CsKLiSb (P21/m)
functional: PET-MAD-S 1.6 (machine-learned potential)
shear modulus (Hill average): 7.17 GPa
Young's modulus (Hill average): 18.28 GPa
highest zone-centre vibration of the computed cell: 463.8 cm⁻¹
energy of mixing from K2LiSb and Cs2LiSb in the Cmcm structure: -4.936 meV/atom
Poisson's ratio (Hill average): 0.275
longitudinal speed of sound in a polycrystal: 2.680 km/s

Ti5In (P-62m)
functional: MACE-MPA-0 (machine-learned potential)
shear modulus (Hill average): 32.63 GPa
Young's modulus (Hill average): 89.17 GPa
elastic constant C11: 156.1 GPa
elastic constant C12: 113.1 GPa
elastic constant C13: 71.20 GPa
elastic constant C33: 179.8 GPa

monoclinic La3Y5Bi4As2Te2 (#8)
functional: MACE-MPA-0 (machine-learned potential)
shear modulus (Hill average): 32.25 GPa
Young's modulus (Hill average): 80.88 GPa
highest zone-centre vibration of the computed cell: 167.5 cm⁻¹
energy of mixing from La4Bi2AsTe and Y4Bi2AsTe in the P2/m structure: 19.34 meV/atom
Poisson's ratio (Hill average): 0.254
longitudinal speed of sound in a polycrystal: 3.737 km/s

CsRb2Ag3As2 (R-3m)
functional: GGA-PBEsol
shear modulus (Hill average): 11.37 GPa
Young's modulus (Hill average): 29.42 GPa
elastic constant C11: 38.51 GPa
elastic constant C12: 12.65 GPa
elastic constant C13: 17.44 GPa
elastic constant C33: 43.20 GPa

AgCu5 (Cmmm)
functional: PET-OMAD-S (machine-learned potential)
shear modulus (Hill average): 47.21 GPa
Young's modulus (Hill average): 127.9 GPa
Poisson's ratio (Hill average): 0.354
longitudinal speed of sound in a polycrystal: 4.663 km/s
transverse speed of sound in a polycrystal: 2.216 km/s
elastic Debye temperature: 321.9 K

orthorhombic SrPdO3 (#63)
functional: MACE-MPA-0 (machine-learned potential)
shear modulus (Hill average): 55.12 GPa
Young's modulus (Hill average): 142.2 GPa
highest zone-centre vibration of the computed cell: 460.9 cm⁻¹
Poisson's ratio (Hill average): 0.290
longitudinal speed of sound in a polycrystal: 5.434 km/s
transverse speed of sound in a polycrystal: 2.953 km/s

cubic baria (#216)
functional: LDA
shear modulus (Hill average): 9.24 GPa
Young's modulus (Hill average): 26.34 GPa
elastic constant C11: 64.09 GPa
elastic constant C12: 56.14 GPa
elastic constant C44: 16.07 GPa
Poisson's ratio (Hill average): 0.425
experiment: BaO (Fm-3m): Poisson's ratio 0.297 (isotropic average of measured elastic constants); BaO (cubic, Fm-3m): shear modulus 36 GPa (single crystal, 298 K, Hill average from single-crystal moduli)

YScGa (Pnma)
functional: PET-MAD-S 1.6 (machine-learned potential)
shear modulus (Hill average): 34.29 GPa
Young's modulus (Hill average): 88.12 GPa
Poisson's ratio (Hill average): 0.285
longitudinal speed of sound in a polycrystal: 4.937 km/s
transverse speed of sound in a polycrystal: 2.707 km/s
elastic Debye temperature: 311.1 K

Sc6GeTe3S2 (C2)
functional: PET-OMat-S (machine-learned potential)
shear modulus (Hill average): 36.43 GPa
Young's modulus (Hill average): 92.79 GPa
highest zone-centre vibration of the computed cell: 308.8 cm⁻¹
energy of mixing from Sc6GeS5 and Sc6GeTe5 in the C2/m structure: 42.75 meV/atom
Poisson's ratio (Hill average): 0.274
longitudinal speed of sound in a polycrystal: 4.884 km/s

trigonal La3N2S (#164)
functional: SevenNet-0 (machine-learned potential)
shear modulus (Hill average): 31.87 GPa
Young's modulus (Hill average): 86.46 GPa
elastic constant C11: 144.4 GPa
elastic constant C12: 91.33 GPa
elastic constant C13: 73.27 GPa
elastic constant C33: 140.8 GPa

monoclinic CaInO2Cl (#12)
functional: GGA-PBEsol
shear modulus (Hill average): 20.08 GPa
Young's modulus (Hill average): 53.19 GPa
Poisson's ratio (Hill average): 0.324
longitudinal speed of sound in a polycrystal: 4.336 km/s
transverse speed of sound in a polycrystal: 2.212 km/s

orthorhombic Sr4In2Au6Sn3Ge5 (#42)
functional: PET-OMAD-S (machine-learned potential)
shear modulus (Hill average): 19.68 GPa
Young's modulus (Hill average): 53.88 GPa
highest zone-centre vibration of the computed cell: 221.8 cm⁻¹
energy of mixing from Sr2InAu3Sn4 and Sr2InAu3Ge4 in the P-4m2 structure: 4.065 meV/atom
Poisson's ratio (Hill average): 0.369
longitudinal speed of sound in a polycrystal: 3.246 km/s

Ba3Mg2As4 (C2/m)
functional: PET-OMat-S (machine-learned potential)
shear modulus (Hill average): 25.84 GPa
Young's modulus (Hill average): 62.88 GPa
Poisson's ratio (Hill average): 0.217
longitudinal speed of sound in a polycrystal: 3.933 km/s
transverse speed of sound in a polycrystal: 2.364 km/s
elastic Debye temperature: 249.6 K

Li2Mg2BiAs (P-4m2)
functional: HSE
shear modulus (Hill average): 30.98 GPa
Young's modulus (Hill average): 74.65 GPa
Poisson's ratio (Hill average): 0.205
longitudinal speed of sound in a polycrystal: 4.421 km/s
transverse speed of sound in a polycrystal: 2.693 km/s
elastic Debye temperature: 314.0 K

monoclinic HfTi5N5 (#12)
functional: GFN1-xTB (tight binding)
shear modulus (Hill average): 97.31 GPa
Young's modulus (Hill average): 253.4 GPa
Poisson's ratio (Hill average): 0.302

cubic NbIrCuAl (#216)
functional: PET-OMat-S+D3(BJ) (machine-learned potential)
shear modulus (Hill average): 38.74 GPa
Young's modulus (Hill average): 109.6 GPa
elastic constant C11: 227.4 GPa
elastic constant C12: 208.0 GPa
elastic constant C44: 87.97 GPa
Poisson's ratio (Hill average): 0.415